Simulation summary

According to PBEsol, wurtzite MgO (external pressure of 4.5 GPa) has a frequency of the lowest Γ-point optical mode (negative values denote imaginary frequencies) of 294.2 cm^-1, a one-third of the trace of the high-frequency dielectric tensor of 2.971, a direction-averaged n(0) of 1.724 and a birefringence (ne − no) of 0.001. Experimentally, MgO (Fm-3m) at ambient pressure has an electronic permittivity of 3 (from n squared) and a refractive index of 1.74 (at 589 nm). According to GW (G₀W₀@PBE), InGaN2 [P3m1] has a theoretical direct gap Eg,dir of 0.923 eV. In experiments on In0.5Ga0.5N (alloy, wurtzite, P63mc), the band gap is 1.75 eV (film, 295 K, optical absorption). At the PET-MAD-S 1.6 (machine-learned potential) level, tetragonal BiInPt₆ [P4/mmm] (remark: without LO-TO splitting) shows a top zone-centre optical mode of 169 cm^-1. At the RPBE+D3 level, 3C-SiC shows a cell volume per atom of 10.5 Å³/atom. In the lab, SiC (F-43m) shows a volume of 10.35 Å³/atom (diffraction). According to rSCAN, monoclinic SnPb [P2/c] (remark: doubtful: it includes the strain energy of another functional's geometry) has a formation energy of 0.12 eV per atom. At the PBE level, rhombohedral Ru₃Ir [R3̄m] shows a DOS near EF (about ±0.2 eV) of 1.027 states/eV per atom and an average Fermi velocity of 6.025 10⁵ m/s. According to SCAN, Ca2ScTaO6 [Pmm2] has a theoretical Eg of 3.37 eV. According to GW (G₀W₀@PBE), tetragonal AlInO₃ [I4/mcm] has a theoretical Eg of 1.87 eV. At the PBEsol level, trigonal Zn₂STe [P3m1] shows a cell volume per atom of 23.4 Å³/atom. According to r²SCAN+rVV10, orthorhombic PdCo₂RuSi₈ [Pmmm] has a DOS near EF (about ±0.4 eV) of 0.277 states/eV per atom. At the TPSS level, trigonal GeSi₃O₈ [P312] (P312-ordered, unlike-pair fraction 50%) (remark: doubtful: it includes the strain energy of another functional's geometry) shows a configurational energy (P3 ordering taken as zero) of 0.268 meV/atom. According to PBE+D3(BJ), Al2SeS [R3m] has a theoretical direct gap Eg,dir of 2.441 eV. According to HSE06@PBE, hexagonal AlInN₂ [P6̄m2] (keeping the GaAlN₂ lattice) has a theoretical Eg of 2.92 eV. Experimentally, Al0.5In0.5N (alloy, wurtzite, P63mc) has an optical gap of 2.56 eV (film, sputtered on sapphire, degenerate n-type 10^20-10^21 cm-3, Burstein-Moss shifted). At the PBEsol level, orthorhombic NbOTe [Cmmm] shows a DOS near EF (about ±0.2 eV) of 0.679 states/eV per atom. At the r²SCAN level, cubic ZrO₂ shows an electron band mass of 0.85 m_0. According to HSE06@PBE, Na4SrSe2I2 [P4/mmm] has a theoretical direct gap Eg,dir of 3.090 eV. According to PET-OMat-S (machine-learned potential), orthorhombic Mo₂WTaP₄ [Amm2] has a B0 of 208 GPa. At the PET-MAD-S 1.6 (machine-learned potential) level, zinc-blende GaP [F-43m] shows a cell volume per atom of 20.2 Å³/atom. In the lab, it shows a volume of 20.24 Å³/atom (diffraction). At the PET-MAD-S 1.6+D3(BJ) (machine-learned potential) level, trigonal Se [P3221] (at 6 GPa) shows a cell volume per atom of 22.1 Å³/atom. In the lab, Se (P3121) at ambient pressure shows a volume of 27.26 Å³/atom (diffraction). At the r²SCAN level, tetragonal NiCoSi₄ [P4/mmm] (ε = +2% along [001], all other strain components zero) shows a DOS near EF (about ±0.2 eV) of 0.192 states/eV per atom. At the LDA level, monoclinic W₄S₅Se₃ [Cm] (Cm-ordered, unlike-pair fraction 40%) shows a theoretical direct gap Eg,dir of 1.423 eV. According to r²SCAN, Y4P2Te3 [P-43m] (remark: doubtful) has a hole effective mass (harmonic mean over directions) of 0.604 m_0. According to rigid-ion Morse (force field), monoclinic SnSi₂O₆ [C2] (-1.6% biaxial strain parallel to (001)) (remark: doubtful: it relaxed to a cell whose proportions differ from the given one's by over 8%) has an E_strained − E_unstrained of 1.462 meV/atom and an avg. in-plane stress (+ = tension) of -0.984 GPa. According to GFN1-xTB (tight binding), rhombohedral SnGe₇ [R3] has a cell volume per atom of 22.7 Å³/atom.